{"formula": "monoclinic InAl3P2Sb2", "sg": "Cm", "case": "under biaxial strain of +2% in the (001) plane", "xc": "DFT-r2SCAN", "energy relative to the unstrained cell [meV/atom]": 7.385, "mean in-plane stress, positive in tension [GPa]": 2.246}
{"formula": "triclinic calcium gold fluoride (CaAuF5)", "sg": "P-1", "xc": "DFT-PBEsol", "bulk modulus [GPa]": 18}
{"formula": "trigonal Mg-Cu compound Mg3Cu2", "sg": "P-3m1", "xc": "DFT-r2SCAN", "density of states within about 0.2 eV of the Fermi level [states/eV per atom]": 0.446, "Drude plasma energy (mean over directions) [eV]": 7.283, "Drude plasma energy (in the basal plane) [eV]": 7.232, "Drude plasma energy (along c) [eV]": 7.383, "resistivity times mean free path, ρλ (mean over directions) [10⁻¹⁶ Ω m²]": 8.782, "resistivity times mean free path, ρλ (in the basal plane) [10⁻¹⁶ Ω m²]": 9.131}
{"formula": "monoclinic Cd3PBr2Cl", "sg": "Pm", "xc": "PET-OMAD-S (machine-learned potential)", "shear modulus (Hill average) [GPa]": 6.07, "Young's modulus (Hill average) [GPa]": 15.97, "Poisson's ratio (Hill average)": 0.315, "longitudinal speed of sound in a polycrystal [km/s]": 2.323, "transverse speed of sound in a polycrystal [km/s]": 1.208, "elastic Debye temperature [K]": 126.6}
{"formula": "orthorhombic GeSi3O8", "sg": "Pmmm", "xc": "DFT (LDA)", "volume [Å³ per atom]": 8.1}
{"formula": "orthorhombic V-Pt compound VPt5", "sg": "Cmmm", "xc": "PBEsol+SOC", "net moment [μB per atom]": 0.11}
{"formula": "monoclinic sodium lithium oxide (Na2LiO3)", "sg": "Cm", "xc": "MACE-MPA-0 (machine-learned potential)", "energy of formation [eV per atom]": -1.27}
{"formula": "monoclinic Li3H3I2ClBr3", "sg": "Cm", "case": "under biaxial strain of -0.5% in the (001) plane", "xc": "DFT-r2SCAN", "lowest optical phonon at the zone centre (negative if imaginary) [cm⁻¹]": 29.37, "mean electronic relative permittivity": 2.823, "long-wavelength refractive index (mean over directions)": 1.680}
{"formula": "monoclinic Cu2GeS3", "case": "under biaxial strain of +1.5% in the (010) plane", "xc": "DFT-r2SCAN", "computed smallest direct gap [eV]": 0.389, "measured": "unstrained Cu2GeS3 (Cc): band gap = 1.59 eV (exciton photoluminescence)"}
{"formula": "orthorhombic molybdenum tungsten nitride (MoWN4)", "sg": "Pmm2", "xc": "optB86b-vdW", "energy of mixing from MoN2 and WN2 in the P-6m2 structure [meV/atom]": -0.670}
{"formula": "cubic Ti-Mo compound TiMo", "sg": "Fd-3m", "xc": "DFT-PBEsol", "computed band gap [eV]": 0.00}
{"formula": "Cu2Sc2STe3", "sg": "C2", "xc": "PET-OMat-S+D3(BJ) (machine-learned potential)", "volume [Å³ per atom]": 22.2}
{"formula": "cubic Mn-Co-Al compound Mn2CoAl", "sg": "F-43m", "case": "+3% shear, axes [110] and [001]", "xc": "DFT-PBEsol", "remark": "doubtful", "largest spin moment on one atom [μB]": 2.382, "energy relative to the unstrained cell [meV/atom]": 5.035, "shear stress [GPa]": 4.780}
{"formula": "CdZn4Se4Te", "sg": "R3m", "case": "+1.6% biaxial strain in the (11-20) plane, other dimensions held", "xc": "DFT-r2SCAN", "energy relative to the unstrained cell [meV/atom]": 5.308, "mean in-plane stress, positive in tension [GPa]": 2.054}
{"formula": "half-Heusler HfPdSn", "sg": "F-43m", "case": "at 1 GPa", "xc": "DFT-HSE06", "computed band gap [eV]": 0.60}
{"formula": "tetragonal potassium strontium tin telluride (K2SrSnTe4)", "sg": "I-42m", "case": "uniaxial [100] strain of +1.5%, laterally clamped", "xc": "DFT-r2SCAN", "remark": "without LO-TO splitting", "top optical phonon [cm⁻¹]": 179}
{"formula": "trigonal Zr3S2Se4", "sg": "P-3m1", "xc": "TM", "computed smallest direct gap [eV]": 1.032}
{"formula": "orthorhombic InGaPSb", "sg": "Pmm2", "xc": "revTPSS", "computed band gap [eV]": 0.00}
{"formula": "tetragonal La-Ag-Au-Al compound La8AgAuAl2", "sg": "I4/mmm", "xc": "PET-OMat-S (machine-learned potential)", "shear modulus (Hill average) [GPa]": 18.16, "Young's modulus (Hill average) [GPa]": 44.34, "Poisson's ratio (Hill average)": 0.221, "longitudinal speed of sound in a polycrystal [km/s]": 2.764, "transverse speed of sound in a polycrystal [km/s]": 1.654, "elastic Debye temperature [K]": 174.1}
{"formula": "tetragonal Nb-Ni-Rh-Al compound Nb2Ni3RhAl6", "sg": "I4mm", "case": "P = 10 GPa", "xc": "DFT-PBEsol", "remark": "without LO-TO splitting", "top optical phonon [cm⁻¹]": 396}
{"formula": "SrMgCu2Cd2", "sg": "P-3m1", "xc": "DFT-HSE06", "lowest optical phonon at the zone centre (negative if imaginary) [cm⁻¹]": 59.73}
{"formula": "monoclinic lead chloride (PbCl4)", "sg": "C2/c", "xc": "GW (G0W0@HSE06)", "computed band gap [eV]": 4.39}
{"formula": "cubic HfO2", "sg": "Fm-3m", "xc": "PET-OMAD-S+D3(BJ) (machine-learned potential)", "energy relative to the Pca21 structure [meV/atom]": 39.26}
{"formula": "LiZnSO4F", "sg": "C2/c", "xc": "evGW@r2SCAN", "computed band gap [eV]": 8.98}
{"formula": "cubic W-Ir compound WIr3", "sg": "Pm-3m", "xc": "BLYP", "volume [Å³ per atom]": 15.4, "measured": "WIr3 (P63/mmc): volume = 14.35 Å³/atom (diffraction)"}
{"formula": "Sc2Ge", "sg": "P63/mmc", "xc": "HSE12+SOC", "volume [Å³ per atom]": 19.5}
{"formula": "orthorhombic Mg-Ti-Al compound Mg5TiAl2", "sg": "C222", "xc": "optB86b-vdW", "energy of formation [eV per atom]": 0.03}
{"formula": "trigonal strontium tin telluride (SrSn2Te3)", "sg": "P-3m1", "xc": "GLLB-SC", "computed band gap [eV]": 1.26}
{"formula": "monoclinic gallium aluminum arsenide (Ga3AlAs4)", "sg": "Cm", "xc": "MACE-MPA-0 (machine-learned potential)", "remark": "without LO-TO splitting", "top optical phonon [cm⁻¹]": 271}
{"formula": "hexagonal Ta4ZnGeC2", "sg": "P-6m2", "case": "cell parameters taken from V4ZnGeC2", "xc": "DFT-r2SCAN", "density of states within about 0.2 eV of the Fermi level [states/eV per atom]": 0.420}
{"formula": "trigonal BaBeSbH", "sg": "P3m1", "case": "cell parameters taken from SrBeSbH", "xc": "DFT-HSE06", "computed smallest direct gap [eV]": 2.653}
{"formula": "rhombohedral ScNaSSe", "sg": "R3m", "case": "cell parameters taken from ScAgSSe", "xc": "optB88-vdW", "computed band gap [eV]": 1.66}